Crystal, Symmetry, System, Functional, Remark, Result, measured
Ba2AuI5, C2/m, -, HSE06 hybrid DFT, -, cell volume per atom 51 Å^3/atom, -
NbCo2Si2, I4/mmm, -, DFT (PBE), -, net spin moment 0.0 Bohr magnetons per atom, -
CaAuF7, P-1, -, HSE06 hybrid DFT, -, "computed smallest direct band-gap energy Eg,dir 4.00 eV", -
Sr3CaMn2FeO10, I4mm, -, r2SCAN meta-GGA, the magnetic order is undecided, net spin moment 0.1 Bohr magnetons per atom, -
IrVO4, I41md, -, r2SCAN meta-GGA, -, formation energy per atom -1.8 eV/atom, -
LaAuOTe, P4/nmm, -, r²SCAN+rVV10, -, computed band gap 1.2 eV, -
LiRhB, Fddd, -, r2SCAN meta-GGA, -, formation energy per atom -0.3 eV/atom, -
CrRe2O6, P42/mnm, -, r2SCAN meta-GGA, -, maximum local magnetic moment 2.23 Bohr magnetons; magnetization 0.00 T; magnitude of the spin polarization at the Fermi level 0.0 %; magnetic energy difference ΔE = E_other − EFM (lowest-energy other order) -60 meV per magnetic atom, -
Ni2HfO4, Fd-3m, -, r²SCAN+U, -, density 7.59 g/cc; signed distance to the hull of all other phases (positive above) 130 meV per atom, -
Cs2LiYF6, Fm-3m, -, "an optimally tuned hybrid (PBE-based, with a spin-orbit correction)", -, computed energy difference ΔEg between the smallest direct and fundamental band gaps using the optimally tuned (OT) hybrid 0.00 eV, -
HgZnS2, R3m, -, r²SCANh, -, cell volume per atom 23 Å^3/atom, -
CsCl-type CsF, Pm-3m, -, DFT (PBE), -, formation energy per atom -2.5 eV/atom, "CsF (Fm-3m): formation enthalpy = -553.4 kJ/mol (298.15 K, evaluated thermochemical data)"
SrGd2Se4, Fd-3m, -, r2SCAN meta-GGA, -, net spin moment 0.0 Bohr magnetons per atom, -
PbGaTaO6, P312, -, r²SCAN+rVV10, -, formation energy per atom -2.1 eV/atom, -
AgCoF5, C2/c, -, r²SCAN+U, -, net spin moment 0.0 Bohr magnetons per atom, -
EuRe4B4, P42212, -, r2SCAN meta-GGA, -, cell volume per atom 13 Å^3/atom, -
zinc aluminum telluride, I-42m, -, r²SCAN+rVV10, -, net spin moment 0.0 Bohr magnetons per atom, -
ReFeP, P-62m, -, r2SCAN meta-GGA, -, shear modulus G 145 GPa; Young's modulus 371 GPa, -
polonium diiodide, C2/m, -, r²SCAN+rVV10, -, cell volume per atom 42 Å^3/atom, -
Ba2SbBSe5, P21/m, -, r²SCAN+rVV10, -, density 4.88 g/cc; signed distance to the hull of all other phases (positive above) 48 meV per atom; cohesive energy 4.21 eV/atom, -
indium(III) selenide, Cc, "gap: G0W0, wavelength: 589, thickness: 500", G0W0@r²SCAN, -, one-shot GW gap Eg to which the spectrum is adjusted 1.81 eV, "In2Se3 (phase not stated): band gap = 1.3 eV (indirect, bulk)"
LiVF3, R-3, transition: Néel, r²SCAN linear response, -, linear-response Curie–Weiss temperature ΘCW -577 K; width of the magnon spectrum calculated by linear response 99 meV; magnon velocity vm calculated by the linear-response method 31.3 km/s, -
YSbSi2Se6, R3, -, rev-vdW-DF2, -, cell volume per atom 27 Å^3/atom, -
CsTlSn2Te6, P1, temperature: 200, Boltzmann equation in r²SCAN, -, "orientation-averaged phonon thermal conductivity at 200 K from r²SCAN Boltzmann transport calculations 0.34 W/m-K; 200 K lattice thermal conductivity (LTC) in the lowest-κ direction from r2SCAN Boltzmann transport calculations 0.32 W/m-K; lattice thermal conductivity anisotropy ratio κ_max/κ_min at 200 K (BTE, r2SCAN) 1.08; average phonon broadening relative to mode frequency at 200 K from the BTE with the r2SCAN functional 2.5 %; coherence fraction κC/(κP + κC) at 200 K from r2SCAN BTE calculations 16 %", -
LaRuSn, P4/nmm, -, r2SCAN meta-GGA, -, net spin moment 0.0 Bohr magnetons per atom, -
AcBN2, R-3c, -, r²SCAN+rVV10, -, formation energy per atom -1.5 eV/atom, -
NaLa2AuO4, C222, -, r2SCAN meta-GGA, -, net spin moment 0.0 Bohr magnetons per atom, -
LiInSn, P63mc, -, r2SCAN meta-GGA, -, net spin moment 0.0 Bohr magnetons per atom, -
NaMgAs, Pnma, -, HSEsol, -, computed band gap 1.8 eV, -
alpha-NaFeO2-type SrHfN2, -, -, "an optimally tuned hybrid (PBE-based, with a spin-orbit correction)", -, computed energy difference ΔEg between the smallest direct and fundamental band gaps using the optimally tuned (OT) hybrid 0.61 eV, -
CaEuSi2N4, I-4, -, r2SCAN meta-GGA, -, maximum local magnetic moment 6.70 Bohr magnetons; magnetization 0.82 T; magnetic energy difference ΔE = E_other − EFM (lowest-energy other order) 4 meV per magnetic atom, -
Mn3AgC, Pm-3m, -, r2SCAN meta-GGA, -, formation energy per atom 0.0 eV/atom, -